Crystal, Symmetry, System, Functional, Remark, Result, observed
rhombohedral GeSe, R3m, "sheet, 3 layers", rSCAN, -, computed energy gap 0.0 eV, "GeSe (Pnma): band gap = 1.26 eV (nanostructure, 4 layers, diffuse reflectance)"
AuAg3, R-3m, -, DFT-LDA, doubtful: it includes the strain energy of another functional's geometry, ΔH_f 0.0 eV/atom, -
BaSrZr2O6, "Imm2, #44", -, DFT (PBEsol), -, mass per unit volume 5.871 g/cm³; mean NN distance 2.195 angstrom; lattice parameter a 5.867 angstrom; b-axis length 8.252 angstrom; length of lattice vector c 5.882 angstrom; mean Sr–neighbor distance (5 nearest neighbors) 2.631 angstrom, -
PbSnSe2 (1 0 0), "P4/nmm, #129", d_slab = 4.3 Å, SCAN, doubtful: it includes the strain energy of another functional's geometry, surface energy σ 0.2 J m-2, -
monoclinic In2Ge2O7 (1 1 0), -, d_slab = 16.0 Å, HSE06@PBE, -, electron affinity 5.6 eV, -
TiVGe2 (1 0 0), "Imm2, #44", d_slab = 8.0 Å, DFT (PBEsol), -, surface energy σ 1.8 J m-2, -
IrCu2Al3, Cmmm, -, DFT (PBEsol), -, lattice parameter a 4.199 angstrom; b-axis length 12.54 angstrom; length of lattice vector c 2.978 angstrom; mass per unit volume 8.477 g/cm³; mean NN distance 2.554 angstrom; minimum nearest-neighbour distance 2.550 angstrom, -
InGaAl2N4, "Pm, #6", "neutral Al on the In site (Al_In), 32-atom cell, μ_i = μ_i(pure element)", DFT (PBEsol), -, formation enthalpy -3.2 eV, -
C54 TiGe2 (1 0 0), -, d_slab = 6.2 Å, PET-OMat-S (machine-learned potential), -, surface energy σ 1.5 J m-2, -
quartz (SiO2), "P3_221, #154", -, r2SCAN meta-GGA, doubtful: it includes the strain energy of another functional's geometry, ΔH_f -3.0 eV/atom, "formation enthalpy = -911 kJ/mol (α quartz, 298.15 K)"
GaAlAs2, "Pmn2_1, #31", -, SevenNet-l3i5 (machine-learned potential), -, average volume per atom 24 Å³ per atom, -
HfSiC2, "P3m1, #156", "neutral C vacancy (V_C) (site 2 of 6), 36-site supercell", RPBE, "doubtful: the moment doesn't fit the electron count, so bands are partly filled on this k-mesh", net μ_spin per cell 0.875 Bohr magnetons; maximum spin magnetic moment on a single atom 0.109 Bohr magnetons, -